Calculated properties

- In2NSb (P-4m2): LDA (remark: without LO-TO splitting) highest optical phonon frequency at Γ 407 cm-1
- BaPbNb₂O₆ (No. 123): GGA-PBEsol (remark: without LO-TO splitting) highest optical phonon frequency at Γ 581 cm-1
- Mo3NbC3Si (Immm): PET-OMAD-S (machine-learned potential) (remark: without LO-TO splitting) highest optical phonon frequency at Γ 675 cm-1
- Nb₂AgCu (No. 99): GGA-PBEsol (remark: without LO-TO splitting) highest optical phonon frequency at Γ 201 cm-1
- ordered Cd₀.₅Zn₀.₅In₂O₄ (No. 216): GGA-PBE (remark: without LO-TO splitting) highest optical phonon frequency at Γ 591 cm-1
- LaScTa₂O₈ (No. 8): MACE-MPA-0+D3(BJ) (machine-learned potential) (remark: without LO-TO splitting) highest optical phonon frequency at Γ 883 cm-1
- B2 CoFe (Pm-3m), at 3 GPa: EAM (force field) (remark: without LO-TO splitting) highest optical phonon frequency at Γ 298 cm-1
- MoSSe, 2D slab, biaxially strained in plane by +4.8%: LDA (remark: without LO-TO splitting) highest optical phonon frequency at Γ 422 cm-1
- 2H-SiC (No. 186), [0001] axis strained uniaxially by -1.5%: Tersoff (force field) (remark: without LO-TO splitting) highest optical phonon frequency at Γ 1022 cm-1 [lab value: unstrained SiC (3-layer polytype, F-43m): highest zone-centre phonon = 795 cm⁻¹ (Raman)]
- SnGe₁₃ (No. 8): GFN1-xTB (tight binding) (remark: without LO-TO splitting) highest optical phonon frequency at Γ 235 cm-1
- ordered Ge₀.₉Si₀.₁ (No. 160): GGA-PBEsol (remark: without LO-TO splitting) highest optical phonon frequency at Γ 388 cm-1
- NbWS₄, 2D slab, biaxially strained in plane by +1.6%: r²SCAN (remark: without LO-TO splitting) highest optical phonon frequency at Γ 394 cm-1